Calculated properties

Within r²SCAN+D4, W$_{2}$MoTe$_{6}$ (space group P$\bar{6}$2m, #189) is found to have a volume per atom of 29 A^3/atom.
Within DFT (PBE), TaSi$_{2}$N$_{4}$ (space group P$\bar{6}$m2, #187) is found to have a volume per atom of 13 A^3/atom.
Within r2SCAN meta-GGA, Be3B12C2 (space group R3m) is found to have a volume per atom of 7 A^3/atom.
Within r2SCAN meta-GGA, Sr$_{2}$NI (space group R$\bar{3}$m, #166) is found to have a volume per atom of 27 A^3/atom. As measured, Sr2NI (R-3m) has a volume of 26.69 Å³/atom (150 K, diffraction).
Within r2SCAN meta-GGA, KLaNb$_{2}$O$_{7}$ (space group Amm2, #38) is found to have a volume per atom of 15 A^3/atom.
Ba$_{3}$Nb$_{4}$O$_{12}$ (space group I4/mmm, #139) was studied in r2SCAN meta-GGA, where its volume per atom equals 14 A^3/atom.
ZrMnSiH (space group P4/nmm, #129) was studied in DFT (PBE), where its volume per atom equals 12 A^3/atom.
K$_{5}$BeO$_{3}$I (space group Ima2, #46) was studied in r2SCAN meta-GGA, where its volume per atom equals 25 A^3/atom.